## TaCr₂ in P6₃/mmc
PBEsol results
cell volume per atom: 13.5 Å³ per atom
observed: volume = 14.11 Å³/atom (diffraction)

## Sn6SSe2Te3 in C2/m, +1% biaxial strain in the (001) plane
PET-OMAD-S (machine-learned potential) results
cell volume per atom: 28.3 Å³ per atom

## wurtzite zinc oxide in P6₃mc, at a pressure of 20 GPa
PBEsol results
cell volume per atom: 10.6 Å³ per atom
observed: ZnO (P63mc) at ambient pressure: volume = 11.80 Å³/atom (diffraction)

## Cd₅Zn₂SSe₆ in R3m, (101̄0) in-plane biaxial strain of +3%
MACE-MPA-0 (machine-learned potential) results
cell volume per atom: 28.6 Å³ per atom

## In₂SeS in Pmn2₁, (001) in-plane biaxial strain of +0.8%
PBE results
cell volume per atom: 28.1 Å³ per atom

## WV₃SeTe₇ in Pm, (001) in-plane biaxial strain of -1%
r2SCAN+rVV10 results
cell volume per atom: 23.9 Å³ per atom

## NbMo in R3̄m
PBEsol results
cell volume per atom: 16.8 Å³ per atom

## Fe₂CoNi in P4mm
MACE-MPA-0 (machine-learned potential) results
cell volume per atom: 11.5 Å³ per atom

## W2GeSi3 in Cmmm
r2SCAN results
cell volume per atom: 13.8 Å³ per atom

## β-lutetium pyrosilicate, (010) in-plane biaxial strain of -1%
PBEsol results
cell volume per atom: 12.4 Å³ per atom
observed: unstrained Lu2Si2O7 (C2/m): volume = 12.51 Å³/atom (293 K, diffraction)

## Na4H3F in Pm-3m
PBEsol results
cell volume per atom: 13.4 Å³ per atom

## La4Zr3O12 in R-3, +0.8% biaxial strain in the (10-10) plane
PBE results
cell volume per atom: 14.2 Å³ per atom

## LiFeAs in P4/nmm, spins ferromagnetic
PBE results
cell volume per atom: 14.6 Å³ per atom
observed: LiFeAs (P4/nmm): volume = 14.94 Å³/atom (100 K, diffraction)

## EuPd2Ge2 in P4/nmm, at 8 GPa
PBE results
cell volume per atom: 18.2 Å³ per atom

## titanium orthosilicate (TiSiO₄) in F4̄3m
PET-OMat-S (machine-learned potential) results
cell volume per atom: 21.0 Å³ per atom

## SnSrTi2O6 in Fm-3m
LDA results
cell volume per atom: 11.6 Å³ per atom

## cubic perovskite cesium cadmium fluoride, +1% [110] uniaxial strain
PET-MAD-S 1.6+D3(BJ) (machine-learned potential) results
cell volume per atom: 17.8 Å³ per atom

## KCrSe₂ in R3m
PET-OMat-S (machine-learned potential) results
cell volume per atom: 24.0 Å³ per atom

## VCo2Si in Fm-3m
PBEsol results
cell volume per atom: 11.1 Å³ per atom

## YMnAs₂ in P4/nmm
SevenNet-0 (machine-learned potential) results
cell volume per atom: 19.0 Å³ per atom

## MoZrS₄ in Cmmm, at a pressure of 2 GPa
GFN1-xTB (tight binding) results
cell volume per atom: 20.5 Å³ per atom

## cubic LaNiO₃, at a pressure of 2 GPa
PBEsol results
cell volume per atom: 10.8 Å³ per atom
observed: LaNiO3 (R-3c) at ambient pressure: volume = 11.25 Å³/atom (diffraction)

## GdMn₄Si₂ in Pnnm
PBE+U results
cell volume per atom: 14.0 Å³ per atom

## SnSi₃O₈ in C2
PBE results
cell volume per atom: 16.4 Å³ per atom